{"formula": "Cu₂MnGeS₄", "sg": "#121", "xc": "HSE03", "total magnetic moment per atom [μ_B/atom]": 0.62}
{"formula": "Pt₇Pb", "sg": "#225", "case": "(110) biaxial strain, ε∥ = +2%, ε⊥ = 0", "xc": "r2SCAN meta-GGA", "remark": "doubtful: the average over energy may be far from the value at the Fermi level itself, and can even change the other way", "density of states N(E) averaged over approximately EF ± 0.2 eV [states/eV per atom]": 1.167}
{"formula": "Ir₃Rh₃Pt₂Al₈", "sg": "#42", "case": "57% unlike-species pairs, Fmm2 ordering", "xc": "HSE06 hybrid DFT", "remark": "doubtful: it includes the strain energy of another functional's geometry", "ΔEf [eV per atom]": -1.20}
{"formula": "KMg₄PAs₂", "sg": "#123", "xc": "GGA-PBEsol", "calculated minimum direct band gap [eV]": 1.172}
{"formula": "HgZnTe₂", "sg": "#186", "xc": "PET-OMat-S (machine-learned potential)", "ΔEf [eV per atom]": -0.30}
{"formula": "LiAgTlAlS₄", "sg": "#82", "xc": "PET-OMat-S (machine-learned potential)", "second-order elastic constant C44 [GPa]": 24.64, "Hill-averaged Poisson ratio": 0.320, "longitudinal sound speed in the polycrystalline material [km s⁻¹]": 4.003, "polycrystalline shear wave velocity [km s⁻¹]": 2.058, "elastic-constant Debye temperature TD [K]": 241.4}
{"formula": "SbNS₂F₆", "sg": "#12", "case": "at 2 gigapascals", "xc": "DFT-LDA", "mean atomic volume [Å^3/atom]": 13.6}
{"formula": "MnCoPd2Ni2", "sg": "P2/m", "case": "-1.5% uniaxial strain along [010]", "xc": "GGA-PBEsol", "a-axis lattice constant [Å]": 4.429, "cell length b [Å]": 2.611, "lattice parameter c [Å]": 6.340, "crystallographic density Dx [g/cm3]": 10.07, "mean nearest-neighbor separation [Å]": 2.523, "shortest center-to-vertex distance in the Ni coordination polyhedron [Å]": 2.498}
{"formula": "EuCuAs", "sg": "#109", "xc": "r2SCAN meta-GGA", "total magnetic moment per atom [μ_B/atom]": 2.33, "lab value": "EuCuAs (hexagonal BeZrSi-type, P63/mmc): saturation moment per atom 2.353 μB (single crystal, in a saturating field, 2 K, magnetometry)"}
{"formula": "3R-MoSe₂", "sg": "#160", "xc": "PBEsol+DMFT", "maximum PM-phase persistent d-shell moment [Bohr magnetons]": 0.000, "max. d-shell μ_inst [Bohr magnetons]": 1.756}
{"formula": "Mo4Ag3", "sg": "Fmmm", "xc": "GGA-PBEsol", "lowest zone-center optical phonon frequency (negative if imaginary) [1/cm]": 21.70}
{"formula": "TbFe₄Au", "sg": "#216", "xc": "GGA-PBEsol", "ΔEf [eV per atom]": -0.07}
{"formula": "HfIrAu", "sg": "#63", "xc": "WC", "density of states N(E) averaged over approximately EF ± 0.2 eV [states/eV per atom]": 0.486}
{"formula": "PdCdCu₃", "sg": "#15", "xc": "r2SCAN+rVV10", "density of states N(E) averaged over approximately EF ± 0.2 eV [states/eV per atom]": 0.290}
{"formula": "Ti3Pd5", "sg": "P4/mmm", "xc": "PET-OMAD-S (machine-learned potential)", "second-order elastic constant C11 [GPa]": 177.8, "second-order elastic constant C12 [GPa]": 192.6, "second-order elastic constant C13 [GPa]": 129.4, "second-order elastic constant C33 [GPa]": 257.1, "second-order elastic constant C44 [GPa]": 62.54}
{"formula": "Mo₂SnC", "sg": "#160", "xc": "BLYP", "remark": "doubtful: it includes the strain energy of another functional's geometry", "ΔEf [eV per atom]": 0.15}
{"formula": "FeTaNbO₆", "sg": "#8", "case": "magnetic ordering: 120° spiral", "xc": "HSE06 hybrid DFT", "largest on-site spin moment [Bohr magnetons]": 3.687, "ΔE vs. the FM-start solution [meV per Fe atom]": 1.323}
{"formula": "Hf₃MoCo₂Ge₃", "sg": "#38", "xc": "DFT-LDA", "density of states N(E) averaged over approximately EF ± 0.2 eV [states/eV per atom]": 0.545}
{"formula": "BSe", "sg": "#166", "xc": "r2SCAN+rVV10", "ΔEf [eV per atom]": -0.22}
{"formula": "TaPt₃", "sg": "#225", "xc": "r2SCAN+SOC", "mean atomic volume [Å^3/atom]": 15.9, "lab value": "TaPt3 (Pmmn): volume 15.39 Å³/atom (diffraction)"}
{"formula": "In₃Ga₂Sb₂As₃", "sg": "#8", "xc": "MACE-MPA-0 (machine-learned potential)", "lowest zone-center optical phonon frequency (negative if imaginary) [1/cm]": 42.93}
{"formula": "La3TiSb5", "sg": "P63/mcm", "case": "-3% uniaxial strain along [11-20]", "xc": "HSEsol", "remark": "doubtful", "density of states N(E) averaged over approximately EF ± 0.4 eV [states/eV per atom]": 0.251}
{"formula": "Li₂CuSbS₄", "sg": "#7", "case": "under biaxial strain of -2% in the (001) plane", "xc": "r2SCAN meta-GGA", "onset of the high-absorption region (α ≥ 10/μm) [eV]": 1.757, "optical reflectance for 589 nm light [%]": 23.71, "optical constant n at 589 nm": 2.408, "Im(ñ) at 589 nm": 1.005, "optical constant n at 193 nm": 2.525, "Im(ñ) at 193 nm": 1.721}
{"formula": "CoGeO₃", "sg": "#155", "xc": "rigid-ion Morse (force field)", "remark": "without LO-TO splitting", "top zone-centre optical mode [1/cm]": 838}
{"formula": "ZrW₄Se₁₀", "sg": "#164", "case": "lattice parameters set to ZrTi₄Se₁₀ values", "xc": "r2SCAN+rVV10", "calculated band gap [eV]": 0.00}
{"formula": "orthorhombic tridymite (SiO2)", "sg": "C2221", "case": "-2% uniaxial strain along [100]", "xc": "HSE06 hybrid DFT", "remark": "doubtful", "hole effective mass (harmonic mean over directions) [m_0]": 2.705}
{"formula": "Ba5AuZn4", "sg": "P4/mmm", "case": "-0.75% uniaxial strain along [100]", "xc": "GGA-PBEsol", "density of states N(E) averaged over approximately EF ± 0.2 eV [states/eV per atom]": 0.845, "E(ε) − E(0) [meV atom⁻¹]": 0.145, "σ_uniaxial (tensile > 0) [GPa]": -0.262}
{"formula": "Ba₂LaSbO₆", "sg": "#148", "case": "(0001) biaxial strain, ε∥ = -1.5%, ε⊥ = 0", "xc": "GGA-PBEsol", "calculated band gap [eV]": 4.32}
{"formula": "ZnHg₄SeTe₄", "sg": "#44", "xc": "PET-OMAD-S (machine-learned potential)", "mean atomic volume [Å^3/atom]": 32.1}
{"formula": "Cd2FeHgTe4", "sg": "Pmm2", "case": "+0.75% uniaxial strain along [010]", "xc": "r2SCAN meta-GGA", "mean atomic volume [Å^3/atom]": 33.5}
{"formula": "Hf₆MoSi", "sg": "#200", "xc": "PET-OMAD-S (machine-learned potential)", "lowest zone-center optical phonon frequency (negative if imaginary) [1/cm]": 51.13}
{"formula": "Ca₂MnGe₂O₇", "sg": "#113", "xc": "PBE+U", "largest on-site spin moment [Bohr magnetons]": 4.580}